DFT results

formula, space group, case, expt., method, remark, result
Al₈As₃Sb₅, "R3m, no. 160", pressurized to 4 GPa, -, HSE, -, atomic volume 25.4 Å3/atom
LaIn2, Cmmm, -, -, SevenNet-l3i5 (machine-learned potential), -, elastic stiffness c44 18.16 GPa; ν_VRH 0.371; aggregate compressional wave velocity VP 2.758 km/s; polycrystalline transverse sound velocity 1.250 km/s; Debye characteristic temperature from elastic data 137.8 K
Mn3N2, I4/mmm, +2% biaxial strain in the (001) plane, -, GGA-PBEsol, not the ground state, perpendicular strain ε⊥ along the (001) normal -1.295 %
Sc4C, Cmce, -, -, r²SCAN, -, D(E) averaged from about 0.2 eV below to about 0.2 eV above EF 1.566 states/eV per atom
TiNi3, P21/m, -, -, PET-OMat-S (machine-learned potential), without LO-TO splitting, highest Γ-point phonon frequency 278 cm^-1
YPdSn₂, "P4/nmm, no. 129", -, -, GGA-PBEsol, -, "ρ 8.068 g/cc; average nearest-neighbor distance 2.911 Å; cell parameter a 4.392 Å; c-axis lattice parameter 9.233 Å; ⟨dNN⟩ (Y site, 12-fold coordination) 3.175 Å"
Re₃Pt₁₂Ni, "P4/mmm, no. 123", -, -, GGA-PBEsol, -, D(E) averaged from about 0.4 eV below to about 0.4 eV above EF 1.239 states/eV per atom; spin polarization near the Fermi level -4.11 %; largest single-site spin moment (m_max) 0.455 Bohr magnetons
NaBa₄Ta₃O₁₂, "Im3̄m, no. 229", -, -, HSE, -, calculated Eg 4.69 eV
C2H8CdI2N4Se2, P21/c, -, -, r²SCAN+D3(BJ), -, me* 0.83 m_e
NbMo, R-3m, -, -, PET-OMAD-S (machine-learned potential), -, bulk modulus B 199 GPa
UCu2Si2, P4/nmm, +3% biaxial strain in the (100) plane, "unstrained UCu2Si2 (I4/mmm): ordered moment 2 μB (for U, neutron powder diffraction)", PBEsol+SOC, -, D(E) averaged from about 0.2 eV below to about 0.2 eV above EF 1.484 states/eV per atom; largest single-site spin moment (m_max) 1.705 Bohr magnetons; maximum absolute local orbital moment 2.417 Bohr magnetons
CaNiBr₆, "R3̄, no. 148", -, -, DFT-LDA, -, ΔEf -1.14 eV per atom
columbium carbide (NbC), "F4̄3m, no. 216", -, "NbC (Fm-3m): Debye temperature 742 K (from elastic constants, per gram-atom of alloy)", HSE, -, aggregate compressional wave velocity VP 7.318 km/s; polycrystalline transverse sound velocity 3.630 km/s; Debye characteristic temperature from elastic data 504.8 K
La3CeCu2O8, Amm2, at 2 GPa, -, HSE, -, total magnetic moment per atom 0.01 μB per atom
FeNi₂Ag, "P4/mmm, no. 123", -, -, GGA-PBEsol, -, "D(E) averaged from about 0.2 eV below to about 0.2 eV above EF 0.848 states/eV per atom; Fermi velocity averaged over the Fermi surface 3.588 10⁵ m/s; spin polarization near the Fermi level -58.00 %; largest single-site spin moment (m_max) 2.601 Bohr magnetons; magnetocrystalline anisotropy energy (positive for an easy axis) -0.040 meV per atom; MCA energy density (+ easy axis, − easy plane) -0.520 MJ/m³"
NbSnS₂Se₂, "P3̄m1, no. 164", -, -, r²SCAN+rVV10, -, ΔEf -0.76 eV per atom
NbAlCo, "P6₃/mmc, no. 194", lattice parameters set to NbRuCo values, -, GGA-PBEsol, -, total magnetic moment per atom 0.00 μB per atom
InGaAs₂, "P3m1, no. 156", -, -, SCAN, -, atomic volume 25.5 Å3/atom
Zn₂LaBiO₆, "R3̄, no. 148", shear strain of +5.4% between the [112̄0] and [11̄00] directions, -, HSE, -, calculated Eg 3.37 eV
SrCu2S4, I41/a, -, -, GGA-PBEsol, -, atomic volume 20.5 Å3/atom
CuPtNi₂Al₂, "Amm2, no. 38", +1.6% strain applied along the [001] axis, -, r²SCAN+rVV10, -, atomic volume 12.4 Å3/atom
beta-tin elemental silicon, "I4₁/amd, no. 141", -, -, OFR2, -, D(E) averaged from about 0.4 eV below to about 0.4 eV above EF 0.352 states/eV per atom; energy relative to the P6/mmm phase -6.24 meV per atom
EuPt4Ag, F-43m, -, -, PET-OMat-S (machine-learned potential), not the ground state, atomic volume 18.6 Å3/atom
Mg₂Cd₄Se₂S₃Te, "Cm, no. 8", shear strain of +1.8% between the [100] and [010] directions, -, GGA-PBEsol, -, directional harmonic mean hole mass ⟨1/mh*⟩⁻¹ 0.372 m_e; E(ε) − E(0) 0.489 meV per atom; shear stress 0.328 GPa